[PBE0@PBE] Li2SnN2 in P-3m1, (10-11) surface, 10.1 Å film: electron affinity = 2.18 eV
[PBEsol+D3(BJ)] ilmenite ZnSnO3, (0001) face, 14.0-Å-thick slab: electron affinity = 4.87 eV
[PBE] Ge1 Se1 Sn1 Te1 in R3m, #160, (11-20) face, 6.3-Å-thick slab: electron affinity = 4.18 eV
[LDA] PbF2, (001) film, about 8 Å thick, with Cd for the outermost Pb: electron affinity = 4.06 eV
[rev-vdW-DF2] 2H-MoTe2 in P63/mmc, #194, nanosheet, thickness of 2 layers: electron affinity = 4.08 eV [measured: MoTe2 (P63/mmc): electron affinity 4.14 eV (film, 5.6 nm, UPS valence edge combined with the Tauc gap)]
[LDA] Cd3F2Br4 in I4/mmm, (100) surface, 15.8 Å film: electron affinity = 5.25 eV
[LDA] H1 Li1 O1 in P4/nmm, #129, nanosheet, 1L: electron affinity = 1.32 eV
[PBE+D3(BJ)] Cd2SSe in P3m1, (11-20) surface, 6.4 Å film: electron affinity = 4.09 eV
[PBEsol] C2 Si1 Ti1 in P3m1, #156, (11-20) face, 6.5-Å-thick slab: electron affinity = 3.48 eV
[PBE+D3(BJ)] Mg2Si in Fm-3m, (110) surface, 4.5 Å film: electron affinity = 3.22 eV
[LAK] Ge4 H1, nanosheet, Cl substituted for the outermost H atoms: electron affinity = 5.39 eV
[LDA] Al3 As1 P1 Sb1 in Cm, #8, (010) face, 8.2-Å-thick slab: electron affinity = 4.51 eV
[LDA] Sc2InN3 in C2/m, (100) surface, 9.5 Å film: electron affinity = 4.34 eV
[LDA] Ga1 In1 Se2 in P63mc, #186, nanosheet, thickness of 2 layers (remark: doubtful): electron affinity = 4.84 eV
[r2SCAN+rVV10] Ge1 Sb2 Te4 in R3m, #160, nanosheet, 1L (remark: doubtful): electron affinity = 4.15 eV
[WC] rock-salt PbSe in Fm-3m, #225, (001) face, 12.4-Å-thick slab: electron affinity = 3.50 eV [measured: PbSe (Fm-3m): electron affinity 4.2 eV]
[revPBE] Mg6 Se1 Te5 in P-3m1, #164, (10-10) face, 7.1-Å-thick slab: electron affinity = 2.77 eV
[revPBE] Cd3S2Se in P3m1, (11-20) surface, 4.3 Å film: electron affinity = 3.59 eV
[r2SCAN] Hf1 Mo1 S6 Sn1, Ga on the Sn site in a sheet, substituted fraction x = 1/4 (remark: doubtful): electron affinity = 5.64 eV
[HSE06@PBE] Al2 Bi1 La1 O6 in I-42m, #121, (100) face, 10.7-Å-thick slab: electron affinity = 3.17 eV
[PW91] θ-Al2O3 in C2/m, #12, (100) face, 11.6-Å-thick slab: electron affinity = 2.83 eV [measured: Al2O3 (phase not stated): electron affinity 1 eV]
[PBEsol] Ga2NP in P3m1, (11-20) surface, 7.1 Å film: electron affinity = 4.38 eV
[PBEsol] LiInSe2 in Pna21, (010) surface, 12.6 Å film: electron affinity = 4.22 eV
[rVV10] B1 N1 in P-6m2, #187, nanosheet, thickness of 3 layers: electron affinity = 1.41 eV [measured: B1 N1 (cubic, F-43m): electron affinity -0.3 eV]
[PBEsol0] Hf1 O4 Ti1 in P2/c, #13, (001) face, 5.1-Å-thick slab: electron affinity = 3.09 eV
[WC] Pb4 S1 Se2 Te1 in Cm, #8, nanosheet, thickness of 2 layers (remark: doubtful): electron affinity = 3.62 eV
[LDA] Ge1 O4 Si1 in C2221, #20, (110) face, 5.1-Å-thick slab: electron affinity = 4.68 eV
[HSE06] Ba1 Te3 in P-421m, #113, (100) face, 7.9-Å-thick slab: electron affinity = 3.96 eV
[HSE06] Cl3 Mn1 in P3212, #153, nanosheet, thickness of 2 layers (remark: not the ground state): electron affinity = 6.36 eV
[RPBE] Bi1 Sb3 Te6, nanosheet: electron affinity = 4.01 eV
[PBE] rutile SnO2, (001) face, 6.4-Å-thick slab: electron affinity = 6.01 eV [measured: SnO2 (P42/mnm): electron affinity 4.8 eV]
[PBE+D3] Al1 In1 S2, nanosheet (remark: doubtful): electron affinity = 4.74 eV